Q: What does r2SCAN give for InAlN₂ in P3m1 (+1.6% uniaxial strain along [1-100]) (remark: without LO-TO splitting)?
A: The highest phonon wavenumber at q = 0 (without LO–TO splitting) is 721 cm-1.

Q: What does r2SCAN give for InAl₄SbAs₄ in R3m (-0.5% biaxial strain in the (11-20) plane) (remark: without LO-TO splitting)?
A: The highest phonon wavenumber at q = 0 (without LO–TO splitting) is 383 cm-1.

Q: What does PET-OMAD-S (machine-learned potential) give for WP2 in Cmc21 (-1% biaxial strain in the (001) plane) (remark: without LO-TO splitting)?
A: The highest phonon wavenumber at q = 0 (without LO–TO splitting) is 527 cm-1.
As measured, unstrained WP2 (Cmc21) has a highest zone-centre phonon of 550 cm⁻¹ (single crystal, Raman scattering).

Task: estimate the PBEsol result for TiNiP in P6₃/mmc (remark: without LO-TO splitting).
Answer: highest phonon wavenumber at q = 0 (without LO–TO splitting) 472 cm-1

Task: estimate the r2SCAN result for MgYAuGa in F4̄3m (+2% uniaxial strain along [110], other dimensions held) (remark: without LO-TO splitting).
Answer: highest phonon wavenumber at q = 0 (without LO–TO splitting) 211 cm-1

Task: estimate the vdW-DF-cx result for orthorhombic HgO (+2.25% shear strain between [100] and [001]) (remark: doubtful: it relaxed to a cell whose proportions differ from the given one's by over 8%; without LO-TO splitting).
Answer: highest phonon wavenumber at q = 0 (without LO–TO splitting) 461 cm-1

Q: What does GAM give for Pb2AlTaO6 in Fm-3m (at 4.5 GPa) (remark: without LO-TO splitting)?
A: The highest phonon wavenumber at q = 0 (without LO–TO splitting) is 793 cm-1.

Q: What does HSE06 give for Na₂YBiSe₄ in P2/m (remark: without LO-TO splitting)?
A: The highest phonon wavenumber at q = 0 (without LO–TO splitting) is 204 cm-1.

Q: What does PBEsol give for Ag₂CuVTe₄ in P4̄2m (remark: without LO-TO splitting)?
A: The highest phonon wavenumber at q = 0 (without LO–TO splitting) is 273 cm-1.

Q: What does r2SCAN give for NbSiP in P4/nmm (+4.5% shear strain between [001] and [110]) (remark: without LO-TO splitting)?
A: The highest phonon wavenumber at q = 0 (without LO–TO splitting) is 457 cm-1.

Q: What does PBEsol give for MnGa₂S₂Se₂ in P1 (remark: without LO-TO splitting)?
A: The highest phonon wavenumber at q = 0 (without LO–TO splitting) is 336 cm-1.

Q: What does HSE06+D3(BJ) give for 2H-TaS2 in P63/mmc (+1.5% uniaxial strain along [1-100]) (remark: without LO-TO splitting)?
A: The highest phonon wavenumber at q = 0 (without LO–TO splitting) is 421 cm-1.
Experimentally, unstrained TaS2 (2H, P63/mmc) has a highest zone-centre phonon of 404 cm⁻¹ (single crystal, 300 K, Raman spectroscopy).

Task: estimate the SevenNet-l3i5 (machine-learned potential) result for Tl₂MoO₂S₂ in C2/c (on the lattice of K2MoO2S2) (remark: without LO-TO splitting).
Answer: highest phonon wavenumber at q = 0 (without LO–TO splitting) 811 cm-1

Q: What does PBEsol give for RbSc₂Cl₇ in Cmmm (+3% biaxial strain in the (001) plane, other dimensions held) (remark: without LO-TO splitting)?
A: The highest phonon wavenumber at q = 0 (without LO–TO splitting) is 268 cm-1.

Task: estimate the GFN1-xTB (tight binding) result for Zr₂Se in P6₃/mmc (remark: doubtful: it relaxed to a cell whose proportions differ from the given one's by over 8%; without LO-TO splitting).
Answer: highest phonon wavenumber at q = 0 (without LO–TO splitting) 156 cm-1

Task: estimate the r2SCAN result for Ti₃Ir₂PtAl₃ in P6̄2m (remark: without LO-TO splitting).
Answer: highest phonon wavenumber at q = 0 (without LO–TO splitting) 386 cm-1

Task: estimate the PET-OMAD-S (machine-learned potential) result for Ga₂PN in P4/mmm (-1.2% biaxial strain in the (001) plane) (remark: without LO-TO splitting).
Answer: highest phonon wavenumber at q = 0 (without LO–TO splitting) 385 cm-1

Task: estimate the r2SCAN result for Ca3SiO in Imma (remark: without LO-TO splitting).
Answer: highest phonon wavenumber at q = 0 (without LO–TO splitting) 396 cm-1

Q: What does PBEsol give for MnSnF6 in R-3 (remark: not the ground state; without LO-TO splitting)?
A: The highest phonon wavenumber at q = 0 (without LO–TO splitting) is 541 cm-1.

Task: estimate the PBEsol result for ScZrSi2Sb2 in P4mm (remark: without LO-TO splitting).
Answer: highest phonon wavenumber at q = 0 (without LO–TO splitting) 310 cm-1

Task: estimate the r2SCAN+D3(BJ)-ATM result for CdSiN₂ in I4̄2d (remark: without LO-TO splitting).
Answer: highest phonon wavenumber at q = 0 (without LO–TO splitting) 928 cm-1

Task: estimate the LDA result for KGaGe in P6₃/mmc (remark: without LO-TO splitting).
Answer: highest phonon wavenumber at q = 0 (without LO–TO splitting) 285 cm-1

Task: estimate the PET-OMat-S (machine-learned potential) result for TaWMo₂C₄ in P2/m (remark: without LO-TO splitting).
Answer: highest phonon wavenumber at q = 0 (without LO–TO splitting) 668 cm-1

Task: estimate the PBEsol result for PtNi₄ in I4/m (remark: without LO-TO splitting).
Answer: highest phonon wavenumber at q = 0 (without LO–TO splitting) 262 cm-1